First-principles data

| Formula | Space group | Case | Functional | Remark | Result | experimental value |
|---|---|---|---|---|---|---|
| Li2SbNbO6 | P4/m | - | SevenNet-l3i5 (machine-learned potential) | - | C44 66.17 GPa | - |
| In8TeSSe6 | Cm | - | DFT (LDA) | doubtful: the gap is so narrow that the bands may be inverted | directionally averaged hole effective mass (harmonic mean) 0.086 m0 | - |
| trigonal K3NaCr2O8 | - | at 1.5 GPa | DFT (r2SCAN) | - | relative volume variation -3.824 % | - |
| wurtzite AlAs | - | - | DFT (PBEsol) | - | polycrystalline transverse sound velocity 3.208 km/s; θD from the mean sound velocity 374.5 K | AlAs (F-43m): Debye temperature 416 K (single crystal) |
| NaAsTe2 | P4/mbm | - | DFT (LDA) | - | N(E) within ~0.2 eV of EF 0.750 states/eV per atom | - |
| NiAs-type MgTe | - | - | PBEsol+D3 | - | theoretical band gap 0.8 eV | MgTe (phase not stated): band gap 3.6 eV |
| SnWO5 | I4mm | - | DFT (LDA) | doubtful: it includes the strain energy of another functional's geometry | formation energy per atom -1.9 eV/atom | - |
| AgInSn | Cm | +2% biaxial strain in the (010) plane, other dimensions held | RPBE | - | N(E) within ~0.2 eV of EF 0.461 states/eV per atom | - |
| PbZn4SeTe4 | R3m | - | DFT (r2SCAN) | - | directionally averaged hole effective mass (harmonic mean) 0.344 m0 | - |
| GaTe | - | 2D form, biaxial strain ε∥ = -2% | r2SCAN+rVV10 | - | directionally averaged hole effective mass (harmonic mean) 0.194 m0 | - |
| CO2 | P6_222 | at 3 GPa | hybrid DFT (HSE06) | - | theoretical band gap 8.7 eV | - |
| Y3GaAl4O12 | R3 | - | DFT (PBEsol) | - | directionally averaged hole effective mass (harmonic mean) 1.701 m0 | - |
| MnCoSn2 | Fm-3m | biaxially strained by -1.6% in the (111) plane | PET-OMat-S (machine-learned potential) | not the ground state | strain energy 1.028 meV/atom; mean in-plane normal stress in the tension-positive convention -0.245 GPa | - |
| Nb3CB2 | Amm2 | - | PET-OMAD-S (machine-learned potential) | - | G_Hill 123.0 GPa; Hill-averaged Young's modulus 312.3 GPa; VRH Poisson's ratio 0.269; polycrystalline longitudinal elastic wave velocity vl 7.324 km/s; polycrystalline transverse sound velocity 4.117 km/s; θD from the mean sound velocity 597.2 K | - |
| TaTiSi2 | P21/m | - | MACE-MPA-0 (machine-learned potential) | without LO-TO splitting | highest phonon wavenumber at q = 0 (without LO–TO splitting) 433 cm-1 | - |
| LiH | P6_3/mmc | - | DFT (PBEsol) | - | ρ 0.724 g cm⁻³ | LiH (rock salt, Fm-3m): density 0.77 g/cm³ (X-ray density) |
| W2MoC3Si3 | I4mm | - | optB88-vdW | doubtful: it includes the strain energy of another functional's geometry | formation energy per atom 0.4 eV/atom | - |
| Ga2AlN3 | P3m1 | [11-20] axis strained by +3%, remaining dimensions unchanged | r2SCAN+D3(BJ) | - | directionally averaged hole effective mass (harmonic mean) 0.489 m0; strain energy 11.69 meV/atom; uniaxial stress σ (positive in tension) 11.38 GPa | - |
| IrTe2 | C2/m | (001)-plane biaxial strain: +2%, cell clamped out of plane | TPSS | - | N(E) within ~0.2 eV of EF 0.227 states/eV per atom | - |
| ordered Mg0.8Zn0.2O | I4/m | - | PBE+D3(BJ) | - | cell volume per atom 10 Å³/atom | - |
| TaW2MoTe8 | Pmm2 | - | r2SCAN+rVV10 | - | N(E) within ~0.4 eV of EF 0.351 states/eV per atom | - |
| PbLi6Sc | R-3m | - | DFT (PBEsol) | - | N(E) within ~0.2 eV of EF 0.775 states/eV per atom | - |
| WMoN | R3m | at 3 GPa | AM05 | - | N(E) within ~0.2 eV of EF 0.536 states/eV per atom; avg. Fermi velocity vF 4.139 10⁵ m/s | - |
| Bi2Te3 | - | 2D form | PET-OMAD-S (machine-learned potential) | - | lowest optical-branch frequency at the BZ center (negative for an imaginary mode) 36.65 cm-1 | - |
| ordered Zr0.8Hf0.2O2 | R-3m | at 4 GPa | DFT (PBEsol) | - | cell volume per atom 11 Å³/atom | - |
| defect chalcopyrite CdGa2Se4 | I-4 | - | DFT (PBE) | - | cell volume per atom 27 Å³/atom | volume 25.28 Å³/atom (diffraction) |
| rocksalt ZnO | - | - | GW (G0W0@PBE) | - | theoretical lowest direct bandgap 3.164 eV | ZnO (P63mc): band gap 3.28 eV (powder, 300 K, photoluminescence) |
| ordered GaSe0.5S0.5 | Pmn2_1 | - | DFT (PBEsol) | - | cell volume per atom 21 Å³/atom | - |
| ordered Ga0.25Al0.75N | Cm | ordered Cm structure | PET-OMat-S (machine-learned potential) | - | energy measured from that of the Pm ordering with an unlike-pair fraction of 38% 0.912 meV/atom | - |
| TaReS2Te2 | P3m1 | +1.5% biaxial strain in the (0001) plane | DFT (PBE) | - | N(E) within ~0.2 eV of EF 0.826 states/eV per atom | - |
| ordered MoS1.5Se0.5 | C2/m | biaxially strained by +0.8% in the (100) plane | PET-MAD-S 1.6+D3(BJ) (machine-learned potential) | - | strain energy 1.751 meV/atom; mean in-plane normal stress in the tension-positive convention 1.895 GPa | - |
| RhCo2 | C2/m | - | DFT (LDA) | doubtful: it includes the strain energy of another functional's geometry | formation energy per atom 0.1 eV/atom | - |